Ag1 Al1 Au4 [No. 187], lattice parameters set to AgAu4In values; revTPSS; N(E) within ~0.2 eV of E_F 0.295 states/eV per atom
Hg1 Pb1 S2 [No. 156]; PET-OMat-S+D3(BJ) (machine-learned potential); formation enthalpy -0.20 eV/atom
WZ indium monophosphide, -3% equibiaxial strain in (11-20); Vashishta (force field); strain energy E_s 15.01 meV/atom; average in-plane normal stress (+ tensile, − compressive) -2.934 GPa
C1 Ge1 Si2 [No. 156], uniaxial [0001] strain of -1.2%; r2SCAN; cell volume per atom 15.1 A^3/atom
Ga2TeSe [P-6m2]; GW (G₀W₀@PBE); theoretical min. direct gap 0.841 eV; vs experiment: GaTe0.5Se0.5 (alloy, monoclinic, C2/m): band gap 1.8 eV (nanostructure, photoluminescence)
cobaltous chloride (CoCl2), sheet, uniaxial strain of +2% parallel to the shortest primitive vector; PBE; ⟨d_NN⟩ 2.427 angstrom; geometric thickness (center to center of the outermost atoms) 2.637 angstrom; shortest center-to-vertex distance in the Cl coordination polyhedron 2.427 angstrom; longest center-to-vertex distance in the Cl coordination polyhedron 2.457 angstrom; in-plane transverse strain -0.874 %
HfSn2SiO8 [Cmmm], -1.5% biaxial strain in the (001) plane; PBEsol; theoretical band gap E_g 2.35 eV
cubic strontium titanium trioxide [No. 221], (001) biaxial strain, ε_∥ = +4.5%, ε_⊥ = 0; PBEsol; lowest optical phonon frequency at Γ (imaginary shown as negative) -279.2 cm^-1
C1 Si1 Sn2 [No. 25]; TPSS (remark: doubtful: it includes the strain energy of another functional's geometry); formation enthalpy 0.41 eV/atom
α-dilithium oxide, +3.6% equibiaxial strain in (001); PBE; density 1.878 g/cm³; ⟨d_NN⟩ 2.048 angstrom; shortest center-to-vertex distance in the Li coordination polyhedron 2.048 angstrom; longest center-to-vertex distance in the Li coordination polyhedron 2.048 angstrom; out-of-plane strain ε_⊥ for the (001) orientation -0.592 %; vs experiment: unstrained Li2O (Fm-3m): density 2.02 g/cm³
Ag1 Ni1 [No. 166]; AM05 (remark: doubtful: it includes the strain energy of another functional's geometry); formation enthalpy 0.31 eV/atom
Al2 Co4 Nb1 Ti1 [No. 123]; PBE; cell volume per atom 12.9 A^3/atom
TaNb4N5 [Amm2], +0.75% biaxial strain in the (001) plane; PBEsol; N(E) within ~0.2 eV of E_F 0.106 states/eV per atom; strain energy E_s 2.640 meV/atom; average in-plane normal stress (+ tensile, − compressive) 5.601 GPa
C4Si [R-3m]; PBEsol; incompressibility 301 GPa
Al1 Na2 O4 V1 [No. 12], moments aligned ferromagnetically; PBE; cell volume per atom 10.2 A^3/atom
ZrTiN2 [P3m1], -0.5% biaxial strain in the (0001) plane; LDA; theoretical band gap E_g 0.00 eV